First-principles data

formula	space group	system	theory	result	measured
Mn2As2O7	C2/m	transition: Néel	HSE06 fit to orders	molecular-field Néel point (HSE06 fit to ordered spin states) 20 K; HSE06 Weiss constant from a fit to ordered spin states -31 K; magnon bandwidth W from a fit to HSE06 energies of magnetic configurations 2 meV; spin-wave speed c from a spin model fitted to HSE06 energies of magnetic orderings 1.2 km s⁻¹	Curie-Weiss temperature -28 K (by magnetic susceptibility)
(1 0 1) L10 MnIr surface	P4/mmm	-	r2SCAN	surface energy σ 2.4 J/m2	-
TaGe	Pnma	(110) surface	r2SCAN	vacuum work function 4.5 eV	-
Hf4C3	R-3m	-	derived from r²SCAN and from the RPA on formation and cohesion (on r²SCAN's orbitals)	absolute difference between the RPA and DFT formation energies 0.031 eV atom⁻¹	-
Ti6Ga2N	P-3m1	-	r2SCAN	total magnetic moment per atom 0.0 μ_B/atom	-
Li2BaSiTe4	I-42m	-	HSE06	computed smallest valence-to-conduction band separation at the same k-point 1.36 eV; computed electronic band gap E_g with SOC included 1.33 eV	-
SrRuO4	I41/a	-	r2SCAN	V/N 15 A^3/atom	-
LiPH2Se2	C2/m	-	diffusion Monte Carlo on cohesion (with LDA's fixed nodes, against r²SCAN)	change in cohesive energy on going from DFT to diffusion QMC 0.02 eV atom⁻¹	-
(10-11) Mg15Si surface	P-6m2	-	r2SCAN	surface energy σ 0.7 J/m2	-
ScSe5	P-1	-	r2SCAN	V/N 28 A^3/atom	-
NbCrAl	Amm2	-	r2SCAN	total magnetic moment per atom 0.0 μ_B/atom	-
Zn3Ta2O8	C2/c	-	r2SCAN	total magnetic moment per atom 0.0 μ_B/atom	-
Sc4TiN5	C2/m	double counting: following, bands: r2scan, kelvin: 600	r²SCAN+DMFT at 600 K	DMFT magnetic-ion character of the band-edge states (lesser of the two edge values, 0 if there is no gap or a broad band defines it) 0.00 %	-
MgBeSi2N4	I-4	-	HSE06	computed smallest valence-to-conduction band separation at the same k-point 4.83 eV	-
TlTaS3	Pnma	-	HSE06+D3	V/N 22 A^3/atom	volume 22.97 Å³/atom (diffraction)
MgTi2O4	R3m	-	r²SCAN+DMFT at 600 K with a fixed double counting, paramagnetic	band gap of the paramagnetic state from DMFT 0.0 eV; DMFT instantaneous local magnetic moment 1.359 μB; local magnetic moment at long times in dynamical mean-field theory 0.44 μB	-
Ca6N3H2Br	P-3m1	-	diffusion Monte Carlo on cohesion (with LDA's fixed nodes)	DMC atomization energy per atom 3.74 eV atom⁻¹	-
(1 1 0) Cd2Ge2As3P surface	C2	-	r2SCAN	surface energy σ 0.7 J/m2	-
RbFeIO6	P312	-	r²SCAN+U	heat of formation -1.0 eV atom⁻¹	-
LiTlS	P4/nmm	-	r2SCAN	total magnetic moment per atom 0.0 μ_B/atom	-
Y12Ni6Pb	Im-3	(211) surface	r2SCAN	vacuum work function 3.0 eV	-
(0 1 0) Ti3NbC4 surface	Cmmm	-	r2SCAN	surface energy σ 1.7 J/m2	-
(1 1 0) HfSiO4 surface	I41/amd	-	r2SCAN	surface energy σ 1.5 J/m2	-
clinopyroxene CaMnSi2O6	-	-	HSE06	computed smallest valence-to-conduction band separation at the same k-point 4.86 eV; mass density 3.52 g/cc; energy relative to the most stable decomposition products 10 meV per atom	density 3.4 g/cm³ (johannsenite)